DFT results

At the DFT-LDA level, Hf2Zr3NbN6 (P-62m) shows a DOS within ~0.4 eV of E$_{F}$ of 0.315 states/eV per atom. According to r2SCAN+D3(BJ), 2H-VS$_{2}$ has a lowest zone-center optical phonon frequency (negative if imaginary) of 32.86 cm-1. According to PET-OMat-S+D3(BJ) (machine-learned potential), monoclinic Ga$_{2}$AlTe$_{3}$ (C2/m, #12) (uniaxial [010] strain of +2.4%) (remark: without LO-TO splitting) has a highest Γ-point phonon frequency of 366 cm-1. At the LAK level, tetragonal InTiAl$_{2}$Sb$_{4}$ (I-4, #82) shows a degree of spin polarisation around E$_{F}$ of 100 % and a maximum site-projected spin moment of 0.901 Bohr magnetons. At the rVV10 level, GaSnSe3 (P-31m) shows a DOS within ~0.2 eV of E$_{F}$ of 0.107 states/eV per atom, an elastic constant C$_{11}$ of 81.43 GPa, an elastic constant C$_{12}$ of 39.80 GPa, an elastic constant C$_{13}$ of 10.82 GPa, an elastic constant C$_{33}$ of 34.97 GPa and an elastic constant C$_{44}$ of -0.06 GPa. According to MVS, cubic Na$_{2}$LiGaF$_{6}$ (Fm-3m, #225) has a theoretical band-gap energy of 7.6 eV. According to HSE, rhombohedral Ga$_{2}$Al$_{2}$BP$_{5}$ (R3m, #160) has a theoretical lowest direct band-gap energy E$_{dir}$ of 1.641 eV. According to SOGGA, monoclinic BaLaZn$_{2}$Si$_{2}$ (C2/m, #12) has a DOS within ~0.4 eV of E$_{F}$ of 0.540 states/eV per atom. According to OFR2, rhombohedral HfSi$_{3}$C$_{4}$ (R3m, #160) has a hole effective mass m$_{h}$* harmonically averaged over directions of 0.647 m_0. At the SCAN+rVV10 level, hexagonal TaPdGe (P-6m2, #187) (remark: doubtful) shows a mean Fermi speed of 3.316 10⁵ m/s. At the DFT-LDA level, scheelite-type ScVO4 (I41/a) shows an average volume per atom of 10 Å3/atom. Experimentally, ScVO4 (I41/amd) has a volume of 11.79 Å³/atom (296 K, diffraction). At the HSE level, monoclinic Sr$_{2}$ZnCdO$_{2}$Te$_{2}$ (Cm, #8) shows a mass density of 5.288 g cm⁻³, a ⟨d$_{NN}$⟩ of 2.311 Å, an a of 14.30 Å, a lattice constant b of 4.288 Å, a cell length c of 6.561 Å and a lattice angle β of the conventional cell of 92.38 degrees. According to PBEsol+DMFT, cubic MnRuNiAl (F-43m, #216) (uniaxial [001] strain of +2.25%) has a theoretical band-gap energy of 0.0 eV. At the WC level, cubic YRu (Pm-3m, #221) shows a DOS within ~0.2 eV of E$_{F}$ of 0.970 states/eV per atom, a mean Fermi speed of 5.119 10⁵ m/s, an intraband plasma frequency ω$_{p}$ (isotropic average) of 6.874 eV and a directionally averaged resistivity–mean free path product of 7.601 10⁻¹⁶ Ω m². According to GAM, A15 V$_{3}$Ga has a formation enthalpy of -0.3 eV per atom. At the r2SCAN-L level, Cu3AsSe3S (R3m) shows a formation enthalpy of -0.2 eV per atom. According to r²SCAN, tetragonal PdNi$_{2}$Al (P4/mmm, #123) (uniaxial [001] strain of -1.5%) has a total magnetic moment per atom of 0.2 μ_B/atom. At the HSE level, calcite-type ZnCO$_{3}$ (biaxially strained by -3% in the (11-20) plane, cell otherwise fixed) shows a theoretical band-gap energy of 5.9 eV. According to r²SCAN, chalcopyrite MgSiN$_{2}$ has a lowest zone-center optical phonon frequency (negative if imaginary) of 301.4 cm-1. At the GGA-PBEsol level, monoclinic ZrTiN$_{2}$O (C2/m, #12) (remark: doubtful) shows a CBM effective mass of 0.91 m_0. At the GGA-PBEsol level, Au2CuAl (P4/mmm) shows a Debye temperature from elastic constants of 203.0 K. According to GGA-PBEsol, CsRbLi2Se2 (P4mm) (remark: without LO-TO splitting) has a highest Γ-point phonon frequency of 353 cm-1. At the r2SCAN+D3(BJ)-ATM level, monoclinic Mg$_{3}$BeH$_{4}$F$_{4}$ (C2, #5) shows a mean high-frequency relative permittivity of 1.779 and a polarization-averaged long-wavelength refractive index of 1.334. At the AM05 level, rhombohedral NiAuCd$_{2}$ (R3m, #160) shows a DOS within ~0.2 eV of E$_{F}$ of 0.614 states/eV per atom and a mean Fermi speed of 4.964 10⁵ m/s.